{"compound": "γ-Si3N4", "space_group": "Fd-3m", "expt.": "Si3N4 (P63/m): volume = 10.39 Å³/atom (150 K, diffraction)", "method": "PBEsol", "mean atomic volume [Å^3/atom]": 8.3}
{"compound": "Mg3Al2Si3O12", "space_group": "Ia-3d, no. 230", "expt.": "volume = 9.36 Å³/atom (30 K, diffraction)", "method": "BLYP", "mean atomic volume [Å^3/atom]": 9.9}
{"compound": "RbAg2SbS4", "space_group": "P3_221, no. 154", "expt.": "volume = 26.49 Å³/atom (diffraction)", "method": "PBE+D3", "mean atomic volume [Å^3/atom]": 26.2}
{"compound": "orthorhombic ZnAs", "expt.": "volume = 19.49 Å³/atom (300 K, diffraction)", "method": "PBE", "mean atomic volume [Å^3/atom]": 20.1}
{"compound": "B2 YRh", "space_group": "Pm-3m", "expt.": "volume = 19.77 Å³/atom (diffraction)", "method": "rVV10", "mean atomic volume [Å^3/atom]": 20.6}
{"compound": "Heusler Ru2TiSn", "space_group": "Fm-3m", "method": "rVV10", "mean atomic volume [Å^3/atom]": 15.9}
{"compound": "cubic SrCl2", "expt.": "volume = 28.23 Å³/atom (diffraction)", "method": "r2SCAN", "mean atomic volume [Å^3/atom]": 28.5}
{"compound": "Bi2Ge3O9", "space_group": "P6_3/m, no. 176", "expt.": "volume = 14.86 Å³/atom (diffraction)", "method": "HSE06", "mean atomic volume [Å^3/atom]": 15.4}
{"compound": "thortveitite-type Mn2P2O7", "expt.": "volume = 11.45 Å³/atom (diffraction)", "method": "r2SCAN", "mean atomic volume [Å^3/atom]": 11.5}
{"compound": "Hf3Ge2", "space_group": "P4/mbm, no. 127", "method": "r2SCANh", "mean atomic volume [Å^3/atom]": 18.7}
{"compound": "Ba3Ho2P4S16", "space_group": "Pbcn, no. 60", "expt.": "volume = 24.58 Å³/atom (293 K, diffraction)", "method": "RPBE", "mean atomic volume [Å^3/atom]": 27.7}
{"compound": "H-phase Ti2AlN", "method": "optB88-vdW", "mean atomic volume [Å^3/atom]": 13.2}
{"compound": "scheelite-type BaMoO4", "expt.": "volume = 16.67 Å³/atom (298 K, diffraction)", "method": "HSE06", "mean atomic volume [Å^3/atom]": 16.9}
{"compound": "melilite-type Sr2CdGe2OS6", "method": "PBE+D3", "mean atomic volume [Å^3/atom]": 23.8}
{"compound": "monoclinic double perovskite Sr2YNbO6", "expt.": "volume = 14.05 Å³/atom (293 K, diffraction)", "method": "revPBE+D3", "mean atomic volume [Å^3/atom]": 14.1}
{"compound": "AlB2-type HoB2", "expt.": "volume = 11.85 Å³/atom (diffraction)", "method": "optB86b-vdW", "mean atomic volume [Å^3/atom]": 11.8}
{"compound": "TlHgCl3", "space_group": "Pnma, no. 62", "method": "rVV10", "mean atomic volume [Å^3/atom]": 27.5}
{"compound": "chalcopyrite ZnSiAs2", "space_group": "I-42d", "method": "HSEsol", "mean atomic volume [Å^3/atom]": 21.1}
{"compound": "demicheleite-(Cl) (BiSCl)", "space_group": "Pnma", "expt.": "volume = 25.33 Å³/atom (diffraction)", "method": "PBE+D3", "mean atomic volume [Å^3/atom]": 25.3}
{"compound": "β-RuP4", "space_group": "P-1", "expt.": "volume = 15.44 Å³/atom (diffraction)", "method": "rev-vdW-DF2", "mean atomic volume [Å^3/atom]": 15.7}
{"compound": "Pd2HfGa", "space_group": "Fm-3m", "method": "HSE06+D3", "mean atomic volume [Å^3/atom]": 15.6}
{"compound": "gamma′-Ni3Al", "method": "PET-OMat (a learned potential that was trained on PBE), at its own relaxed structure and not DFT's", "mean atomic volume [Å^3/atom]": 11.2}
{"compound": "ZrAu2", "space_group": "I4/mmm", "method": "rVV10", "mean atomic volume [Å^3/atom]": 19.6}
{"compound": "CsCl-type ScIr", "expt.": "volume = 16.48 Å³/atom (diffraction)", "method": "revPBE", "mean atomic volume [Å^3/atom]": 17.1}